Computed values

akimotoite (magnesium metasilicate), -1% isotropic strain within the (0001) plane by hybrid DFT (HSE06) -> calculated min. direct gap 7.934 eV [observed: unstrained MgSiO3 (enstatite, Pbca): band gap = 8.8 eV (300 K, normal-incidence specular reflectance)]
tetragonal MnFePt₆ (P4/mmm) by DFT-PBEsol -> N(E) within ~0.2 eV of EF 0.841 states/eV per atom, spin polarization around the Fermi energy -0.43 %, largest local spin magnetic moment μ_spin 3.735 Bohr magnetons
FeSi-type OsSi (P213) by AM05 -> Poisson's ratio (Voigt–Reuss–Hill average) 0.327
monoclinic W₂MoGe₃Si₃ (Cm), +1.5% isotropic strain within the (001) plane by DFT-PBE -> cell length a 12.51 Å, b 4.717 Å, c-axis lattice parameter 4.630 Å, mass density 9.485 g/cm3, average nearest-neighbor distance ⟨dNN⟩ 2.634 Å, min. Si–1NN distance 2.597 Å
cubic BaTiO3 (Pm-3m), started as Pmmm by SevenNet-0 (machine-learned potential) -> relative total energy (P4mm phase taken as zero) 12.15 meV per atom
rhombohedral antimony triselenide by DFT (LDA) -> cell volume per atom 25.6 Å³ per atom [observed: Sb2Se3 (Pnma): volume = 27.09 Å³/atom (diffraction)]
rhombohedral AlBSb₂ (R3m) by DFT (LDA) -> cell volume per atom 23.2 Å³ per atom
MgZn4S5 (R3m), -1.5% biaxial strain in the (0001) plane by PBE0 -> calculated min. direct gap 4.071 eV
α-molybdenum ditelluride, at 1 GPa by r²SCAN+rVV10 -> cell volume per atom 25.1 Å³ per atom [observed: MoTe2 (P63/mmc) at ambient pressure: volume = 24.96 Å³/atom (diffraction)]
orthorhombic Zr₃NbO₈ (Amm2) by DFT-PBEsol -> mass density 6.274 g/cm3, average nearest-neighbor distance ⟨dNN⟩ 2.059 Å, cell length a 3.574 Å, b 7.147 Å, c-axis lattice parameter 10.25 Å, avg. NN distance at the Nb site (4 neighbors) 2.033 Å
trigonal W₃MoS₇Se (P3m1) by r²SCAN+D3(BJ)-ATM -> calculated E_gap 0.60 eV
double perovskite strontium magnesium tungstate (I4/m), (001) biaxial strain, ε∥ = -3%, ε⊥ = 0 by DFT (r2SCAN) (remark: doubtful) -> conduction-band effective mass 1.22 mₑ
orthorhombic FeNbO₃F₂ (Cmcm) by PBE+U -> cell volume per atom 13.6 Å³ per atom
CaH2O2, sheet, +3% biaxial strain in its plane by DFT (LDA) -> valence band maximum below the vacuum level 5.19 eV
tetragonal Ga₄PAs₂Sb (I-42m) by DFT-PBEsol -> cell volume per atom 23.3 Å³ per atom
rhombohedral SbAs (antimony arsenide) (R3m) by MACE-MPA-0 (machine-learned potential) (remark: doubtful: it relaxed to a cell whose proportions differ from the given one's by over 8%; without LO-TO splitting) -> highest Γ-point phonon frequency 205 1/cm
TiCr2NbO8 (Cmmm) by HSEsol -> calculated E_gap 0.00 eV
hexagonal BaSnS₃ (P6₃/mmc) by DFT-PBEsol -> enthalpy of formation -1.10 eV/atom
orthorhombic Cs₂Cu₂Br₃Cl₃ (Fmm2) by DFT-PBEsol -> mass density 4.458 g/cm3, average nearest-neighbor distance ⟨dNN⟩ 2.526 Å, cell length a 10.09 Å, b 10.62 Å, c-axis lattice parameter 10.27 Å, mean first-shell distance ⟨R⟩ for the Cu site 2.277 Å
α-tin (Fd-3m) by DFT-PBEsol -> Poisson's ratio (Voigt–Reuss–Hill average) 0.280, Vickers hardness (empirical model) 3.286 GPa, polycrystalline longitudinal sound velocity 3.548 km/s, polycrystalline transverse sound velocity 1.960 km/s, θD from elastic constants 199.2 K [observed: Debye temperature = 210 K (gray); Sn (I41/amd): longitudinal speed of sound = 3.32 km/s (polycrystal, 295 K), transverse speed of sound = 1.67 km/s (298 K); Sn (bct, I41/amd): Vickers hardness = 5 kgf/mm² (annealed); Sn (beta (white tin), I41/amd): Poisson's ratio = 0.33]
orthorhombic KScHf₂O₆ (Pmm2) by DFT (r2SCAN) -> hole effective mass (harmonic mean over directions) 1.831 mₑ
rock-salt NaBr (Fm-3m) by DFT (LDA) -> cell volume per atom 24.3 Å³ per atom [observed: volume = 26.64 Å³/atom (diffraction)]
rhombohedral LaYAl₂O₆ (R32), -2.4% isotropic strain within the (0001) plane by DFT-PBEsol -> cell volume per atom 10.1 Å³ per atom
In2GaAlS6 (P-6m2), at 2 GPa by PET-OMAD-S (machine-learned potential) -> softest optical mode frequency at q = 0 (negative if unstable) -131.3 1/cm
tetragonal Sr₂AlNbO₆ (strontium aluminum niobate) (P4/mmm), -1% isotropic strain within the (100) plane by DFT-PBEsol -> cell volume per atom 11.8 Å³ per atom
MnCo4Ni3 (P-4m2), +1% uniaxial strain along [001] by DFT-PBEsol -> net spin moment 1.44 μ_B/atom
HfZr4O10 (R-3m), at 15 GPa by DFT (r2SCAN) -> hole effective mass (harmonic mean over directions) 0.711 mₑ
tetragonal Hf₂NbTiO₈ (I-42m) by DFT (r2SCAN) -> net spin moment 0.08 μ_B/atom
trigonal InGa₃Se₃S (P3m1), -1.6% isotropic strain within the (0001) plane by PBE+D3(BJ) -> calculated min. direct gap 1.056 eV
SiO2 (P1), +2% biaxial strain in the (001) plane, other dimensions held by non-SCC DFTB (tight binding) -> elastic strain energy 5.927 meV per atom, average in-plane normal stress (+ tensile, − compressive) 2.929 GPa
tetragonal SiGeO₄ (I4₁md), +1% strain applied along the [001] axis by rigid-ion Morse (force field) -> softest optical mode frequency at q = 0 (negative if unstable) 195.6 1/cm
orthorhombic MgFePd (Imma) by DFT-PBE -> net spin moment 0.92 μ_B/atom